Computed values

Calculations on 3R-WS$_2$ with rVV10 yield a volume of 18.6 Å³/atom. Experiment gives WS2 (R3m) a volume of 17.74 Å³/atom (diffraction).
Calculations on LaC$_3$O$_6$H$_3$ (R3m) with r2SCAN (remark: without LO-TO splitting) yield a highest zone-center phonon frequency of 3023 cm-1.
With PBEsol, we obtain for Rb2Li2SeTe (P4mm) a static dielectric constant of 8.8.
With vdW-DF3-opt2, we obtain for D022 Al$_3$Ta ((100) in-plane biaxial strain of -1.5%) (remark: without LO-TO splitting) a highest zone-center phonon frequency of 362 cm-1.
Calculations on Sn3SeS5 (R3) (-0.75% uniaxial strain along [11-20]) with HSE06+D3(BJ) yield a volume of 22.2 Å³/atom.
With PBEsol, we obtain for In2GaAlAs3P (Cm) (+2% biaxial strain in the (001) plane, other dimensions held) (remark: without LO-TO splitting) a highest zone-center phonon frequency of 331 cm-1.
Calculations on Ag$_2$BaSiS$_2$Te$_2$ (C2) ((001) in-plane biaxial strain of +2.4%) with r2SCAN yield an energy relative to the unstrained cell of 4.004 meV/atom and a mean in-plane stress, positive in tension of 0.942 GPa.
Calculations on Co$_6$AlP$_4$ (P-6m2) with PBEsol yield a density of states within about 0.4 eV of the Fermi level of 0.587 states/eV per atom, a shear modulus (Hill average) of 90.68 GPa, a Young's modulus (Hill average) of 241.2 GPa, an elastic constant C11 of 383.0 GPa, an elastic constant C12 of 151.5 GPa and an elastic constant C13 of 185.6 GPa.
With PET-OMat-S (machine-learned potential), we obtain for TaCu2Al (P4/mmm) a shear modulus (Hill average) of 64.44 GPa, a Young's modulus (Hill average) of 169.3 GPa, an elastic constant C11 of 204.2 GPa, an elastic constant C12 of 121.8 GPa, an elastic constant C13 of 134.0 GPa and an elastic constant C33 of 175.8 GPa.
With HSE06, we obtain for Al$_7$P$_2$As$_3$Sb$_2$ (R3m) a mean electron effective mass of 0.34 m_e.
With vdW-DF2, we obtain for SrPtGa (P63/mmc) a volume of 26.3 Å³/atom.
With PBEsol, we obtain for Ti$_3$ZrHf$_2$N$_6$ (C2/m) (uniaxial [100] strain of +1.6%) a volume of 10.5 Å³/atom.